hexagonal ordered Ge1.5Sn1.5N4 (space group P-6) | r2SCAN | ρ 5.678 g/cm³ | mean nearest-neighbour distance 1.896 Å | cell length a 8.444 Å | lattice constant c 3.249 Å | ⟨dNN⟩ (Sn site, 4-fold coordination) 2.024 Å
cubic MgIr2Ge (space group Fm-3m) | r2SCAN | ρ 14.16 g/cm³ | mean nearest-neighbour distance 2.637 Å | cell length a 6.089 Å | ⟨dNN⟩ (Ge site, 8-fold coordination) 2.637 Å
orthorhombic ordered In0.8Al0.2P0.8As0.2 (space group Imm2) | PBE | ρ 4.416 g/cm³ | mean nearest-neighbour distance 2.538 Å | cell length a 4.176 Å | length of lattice vector b 4.176 Å | lattice constant c 29.54 Å | ⟨dNN⟩ (Al site, 4-fold coordination) 2.433 Å
cubic Cu2NiIn (space group F-43m) | PBE | ρ 8.957 g/cm³ | mean nearest-neighbour distance 2.626 Å | cell length a 6.063 Å | ⟨dNN⟩ (In site, 8-fold coordination) 2.626 Å
cubic IrSi (space group Pm-3m) | PBEsol | ρ 13.82 g/cm³ | mean nearest-neighbour distance 2.581 Å | cell length a 2.980 Å | ⟨dNN⟩ (Ir site, 8-fold coordination) 2.581 Å [measured: IrSi (Pnma): density 13.065 g/cm³ (X-ray)]
pyrochlore Y2Mn2O7, -2.25% [001] uniaxial strain | PBEsol | ρ 5.600 g/cm³ | mean nearest-neighbour distance 1.961 Å | min. O–1NN distance 1.895 Å | maximum distance from O to its first-shell neighbors 2.127 Å | avg. transverse strain εT 0.663 %
hexagonal WTiSe2Te2 (space group P-6m2) | rev-vdW-DF2 | ρ 7.615 g/cm³ | mean nearest-neighbour distance 2.663 Å | cell length a 3.448 Å | lattice constant c 13.66 Å | ⟨dNN⟩ (Ti site, 6-fold coordination) 2.749 Å
monoclinic ordered WSe1.5Te0.5 (space group Cm) | rVV10 | ρ 8.911 g/cm³ | mean nearest-neighbour distance 2.605 Å | cell length a 27.73 Å | length of lattice vector b 3.413 Å | lattice constant c 5.898 Å | cell angle beta (conventional cell) 102.1 deg
monoclinic CoSb2 | PBEsol | ρ 8.562 g/cm³ | mean nearest-neighbour distance 2.501 Å | cell length a 6.438 Å | length of lattice vector b 6.323 Å | lattice constant c 6.479 Å | cell angle beta (conventional cell) 117.2 deg [measured: density 8.34 g/cm³ (300 K), a = 6.508, b = 6.388, c = 6.543 Å (powder, on the paper's own axes)]
tetragonal ordered Sn0.5Si0.5O2 (space group I-4) | PBE | ρ 3.156 g/cm³ | mean nearest-neighbour distance 1.693 Å | cell length a 5.323 Å | lattice constant c 7.827 Å | ⟨dNN⟩ (Sn site, 4-fold coordination) 1.955 Å
orthorhombic ordered In0.6Al0.4As (space group Imm2) | PBEsol | ρ 4.959 g/cm³ | mean nearest-neighbour distance 2.511 Å | cell length a 4.186 Å | length of lattice vector b 20.91 Å | lattice constant c 5.914 Å | ⟨dNN⟩ (As site, 4-fold coordination) 2.564 Å
double perovskite Sr2CrWO6 | PBEsol | ρ 7.141 g/cm³ | mean nearest-neighbour distance 2.106 Å | cell length a 7.784 Å | ⟨dNN⟩ (Cr site, 6-fold coordination) 1.948 Å [measured: a = 7.832 Å (double perovskite)]
cubic GaNi2Cu (space group Fm-3m) | PBEsol | ρ 9.177 g/cm³ | mean nearest-neighbour distance 2.451 Å | cell length a 5.661 Å | ⟨dNN⟩ (Ga site, 8-fold coordination) 2.451 Å
rhombohedral TiGaO3 (space group R3c) | PBEsol | ρ 5.394 g/cm³ | mean nearest-neighbour distance 1.944 Å | cell length a 5.094 Å | lattice constant c 13.61 Å | ⟨dNN⟩ (Ga site, 6-fold coordination) 2.040 Å
tetragonal Ca2PdHgO4 (space group P4/mmm) | PBEsol | ρ 5.567 g/cm³ | mean nearest-neighbour distance 2.100 Å | cell length a 3.845 Å | lattice constant c 9.102 Å | ⟨dNN⟩ (Ca site, 8-fold coordination) 2.692 Å
rhombohedral ordered In0.5Ga0.5As0.5Sb0.5 (space group R3m) | PBEsol | ρ 5.533 g/cm³ | mean nearest-neighbour distance 2.609 Å | cell length a 4.309 Å | lattice constant c 21.35 Å | ⟨dNN⟩ (As site, 4-fold coordination) 2.594 Å
tetragonal CsCr2P2 (space group I4/mmm) | PBEsol | ρ 4.458 g/cm³ | mean nearest-neighbour distance 2.571 Å | cell length a 3.973 Å | lattice constant c 14.11 Å | ⟨dNN⟩ (Cr site, 4-fold coordination) 2.294 Å
tetragonal Ti2Pd3AlCl2 (space group I-4m2) | PBE+D3(BJ) | ρ 5.813 g/cm³ | mean nearest-neighbour distance 2.477 Å | cell length a 3.377 Å | lattice constant c 25.70 Å | ⟨dNN⟩ (Cl site, 4-fold coordination) 2.898 Å
tetragonal LiLaBi2O7 (space group I-4m2) | LDA | ρ 7.041 g/cm³ | mean nearest-neighbour distance 2.117 Å | cell length a 4.029 Å | lattice constant c 19.63 Å | ⟨dNN⟩ (Bi site, 6-fold coordination) 2.116 Å
cubic Sr2CaMoO6 (space group Fm-3m) | PBEsol | ρ 4.864 g/cm³ | mean nearest-neighbour distance 2.137 Å | cell length a 8.223 Å | ⟨dNN⟩ (Sr site, 12-fold coordination) 2.911 Å
monoclinic HfGeSiN4 (space group Cm) | PBEsol | ρ 7.432 g/cm³ | mean nearest-neighbour distance 1.871 Å | cell length a 10.34 Å | length of lattice vector b 5.949 Å | lattice constant c 5.873 Å | cell angle beta (conventional cell) 124.0 deg
CuAu-I-type GaSb0.5As0.5 | r2SCAN | ρ 5.424 g/cm³ | mean nearest-neighbour distance 2.529 Å | cell length a 4.174 Å | lattice constant c 5.906 Å | ⟨dNN⟩ (Sb site, 4-fold coordination) 2.616 Å
tetragonal ordered In0.5Al0.5N (space group I41/amd) | PBE | ρ 6.479 g/cm³ | mean nearest-neighbour distance 2.058 Å | cell length a 4.467 Å | lattice constant c 8.725 Å | ⟨dNN⟩ (In site, 6-fold coordination) 2.282 Å
cubic Na3ScI6 (space group Fm-3m) | PBE | ρ 3.418 g/cm³ | mean nearest-neighbour distance 3.167 Å | cell length a 11.94 Å | mean first-shell distance ⟨R⟩ for the Na site 3.996 Å